| compound | symmetry | case | method | remark | electron affinity [eV] | experiment |
|---|---|---|---|---|---|---|
| rhombohedral In2SeS | R3m | 2D form, 2 layers | HSE06@PBE | doubtful | 4.25 | - |
| InSb | - | thin (110)-oriented layer, about 9 Å thick, with As for the outermost Sb | HSE06@PBE | - | 3.88 | - |
| SnCrTe3 | - | 2D form | HSE06 | - | 4.24 | - |
| rhombohedral CdZnTe2 (11-20) | R3m | 4.5 Å film | PBE0@PBE | - | 2.79 | - |
| trigonal MoSeTe | P-3m1 | 2D form, 2 layers | r2SCAN | - | 3.55 | - |
| rhombohedral In2GaAl2P5 (11-20) | R3m | 8.0 Å film | PBE | - | 4.02 | - |
| alpha-quartz GeO2 (0001) | P3221 | 9.4 Å film | LDA | - | 5.44 | - |
| tetragonal HfSnO4 (100) | P-421m | 7.3 Å film | HSE06@PBE | - | 5.14 | - |
| P-AuBr | - | 2D form, 2 layers | HSE06@PBE | - | 3.14 | - |
| CaO (110) | - | 3.4 Å film | PBE | - | 1.53 | CaO (Fm-3m): electron affinity 1 eV |
| BiSbSe3 | Pnma | (100) surface, 11.6 Å film | PBE | - | 4.37 | - |
| monoclinic PbSO3 (010) | P21/m | 8.1 Å film | LAK | - | 3.45 | - |
| AlN (10-10) | - | 8.1 Å film | PBE | - | 2.93 | AlN (wurtzite, P63mc): electron affinity 1.9 eV (298 K) |
| MgO | Fm-3m | (110) surface, 10.5 Å film | LDA | - | 2.96 | MgO (Fm-3m): electron affinity 1 eV |
| rock-salt PbSe (001) | - | 9.3 Å film | SCAN | - | 3.68 | PbSe (Fm-3m): electron affinity 4.2 eV |
| beta-InSe | P63/mmc | 2D form, 3 layers | PBE+D3(BJ) | - | 4.68 | InSe (layered, R3m): electron affinity 4.45 eV (few layers) |
| monoclinic Hf3ZrSe8 | P2/m | 2D form, 1 layer | rev-vdW-DF2 | - | 5.26 | - |
| rhombohedral SiGe (11-20) | R-3m | 9.9 Å film, hydrogen-capped | PBEsol | - | 3.66 | - |
| tetragonal Rb2BrI (110) | P4/mmm | 7.1 Å film | HSE06@PBE | - | 1.40 | - |
| GaAl2As3 | - | thin (010)-oriented layer, about 12 Å thick ({110} on the underlying cubic axes), with P for the outermost As | PBE | - | 4.19 | - |
| tetragonal Zr4CP4 (100) | I4/mmm | 9.2 Å film | HSE06+D3(BJ) | - | 4.33 | - |
| orthorhombic LiSrSb (010) | Pnma | 9.5 Å film | TPSS | - | 1.76 | - |
| monoclinic ZrTiO4 (100) | P21 | 9.7 Å film | PBE | - | 4.44 | - |
| cubic Rb2SiF6 (110) | Fm-3m | 12.2 Å film | r2SCAN | - | 0.80 | - |
| trigonal Zn3SeTe2 (11-20) | P3m1 | 6.4 Å film | PBEsol+D3 | - | 3.67 | - |
| rhombohedral MgZnO2 (11-20) | R-3m | 4.5 Å film | PBE0@PBE | - | 3.47 | - |
| monoclinic SnPtS4 | P2/m | 2D form, 2 layers | LDA | - | 5.13 | - |
| anatase-type ZrO2 (110) | I41/amd | 5.6 Å film | HSE06@PBE | - | 2.00 | ZrO2 (phase not stated): electron affinity 2.4 eV |
| InGaAlSb3 | P3m1 | (11-20) surface, 4.4 Å film | SCAN | - | 3.81 | - |
| GaAlBi2 | P3m1 | (11-20) surface, 6.7 Å film | PBEsol | - | 4.40 | - |
| rhombohedral GaAlNAs (11-20) | R3m | 5.3 Å film | LDA | - | 4.44 | - |
| monoclinic Te5Se (100) | C2 | 11.8 Å film | HSE06 | - | 4.36 | - |